First-principles data

zincblende SZn [No. 216], +0.8% biaxial strain in the (001) plane; r2SCAN; atomic volume: 20 Å^3/atom; vs experiment: unstrained SZn (F-43m): volume 20.51 Å³/atom (diffraction)
ordered Sr<sub>0.25</sub>Ca<sub>0.75</sub>S [No. 221]; PBEsol; atomic volume: 24 Å^3/atom
Al; PW91; atomic volume: 17 Å^3/atom; vs experiment: volume 16.41 Å³/atom (diffraction)
B2 AlSc; PBEsol; atomic volume: 19 Å^3/atom